Simulation summary

BiS2Tl in R-3m, at 6 GPa by PET-OMAD-S (machine-learned potential) → VRH shear modulus G 27.43 GPa, VRH-averaged elastic modulus E 73.16 GPa, elastic stiffness c11 112.6 GPa, elastic stiffness c12 43.58 GPa, elastic stiffness c13 63.89 GPa, elastic stiffness c33 91.43 GPa
cubic BaF2 in Fm-3m by PET-OMAD-S (machine-learned potential) → VRH shear modulus G 22.16 GPa, VRH-averaged elastic modulus E 59.56 GPa, elastic stiffness c11 91.61 GPa, elastic stiffness c12 49.42 GPa, elastic stiffness c44 22.91 GPa, highest Gamma-point phonon wavenumber of the calculated cell 307.3 cm^-1; vs lab value: shear modulus 25.2 GPa, Young's modulus 65.8 GPa, C11 90.7 GPa (frankdicksonite, single crystal, 298 K), C12 40 GPa (single crystal, 300 K, adiabatic), C44 25.68 GPa (single crystal, 298 K)
InN in F-43m by PET-OMAD-S (machine-learned potential) → VRH shear modulus G 51.71 GPa, VRH-averaged elastic modulus E 137.0 GPa, elastic stiffness c11 170.1 GPa, elastic stiffness c12 110.9 GPa, elastic stiffness c44 75.15 GPa, highest Gamma-point phonon wavenumber of the calculated cell 556.7 cm^-1
Mg2Si in Fm-3m, -2.25% uniaxial strain along [110] by PBEsol → VRH shear modulus G 45.17 GPa, VRH-averaged elastic modulus E 108.2 GPa, E_strained − E_unstrained 3.858 meV atom⁻¹, uniaxial stress (tension positive) -2.521 GPa, Poisson's ratio (Voigt–Reuss–Hill average) 0.197, longitudinal sound speed in the polycrystalline material 7.652 km/s; vs lab value: unstrained Mg2Si (Fm-3m): shear modulus 47.6 GPa (single crystal, isotropic average of measured single-crystal elastic constants), Young's modulus 110 GPa (resonant ultrasound), Poisson's ratio 0.18
wurtzite BeO, at 6 GPa by PET-OMAD-S (machine-learned potential) → VRH shear modulus G 150.0 GPa, VRH-averaged elastic modulus E 371.3 GPa, elastic stiffness c11 450.6 GPa, elastic stiffness c12 148.9 GPa, elastic stiffness c13 99.87 GPa, elastic stiffness c33 525.9 GPa; vs lab value: BeO (P63mc) at ambient pressure: shear modulus 145 GPa (ceramic, Thermalox grade, sample density 2.84 g/cm3), Young's modulus 310 GPa (ceramic); BeO (bromellite, P63mc) at ambient pressure: C11 470 GPa, C12 127 GPa, C33 494 GPa (298 K); BeO (hexagonal, P63mc) at ambient pressure: C13 88.5 GPa
InN2Sc in P3m1 by PET-OMAD-S (machine-learned potential) → VRH shear modulus G 46.84 GPa, VRH-averaged elastic modulus E 126.4 GPa, elastic stiffness c11 219.0 GPa, elastic stiffness c12 120.8 GPa, elastic stiffness c13 101.5 GPa, elastic stiffness c33 180.6 GPa
BAlN2 in P3m1 by PBEsol → VRH shear modulus G 143.8 GPa, VRH-averaged elastic modulus E 362.5 GPa, elastic stiffness c11 438.6 GPa, elastic stiffness c12 160.3 GPa, elastic stiffness c13 112.5 GPa
cubic Rb2S by PBEsol → VRH shear modulus G 8.03 GPa, VRH-averaged elastic modulus E 20.91 GPa, elastic stiffness c11 31.35 GPa, elastic stiffness c12 10.84 GPa, elastic stiffness c44 6.81 GPa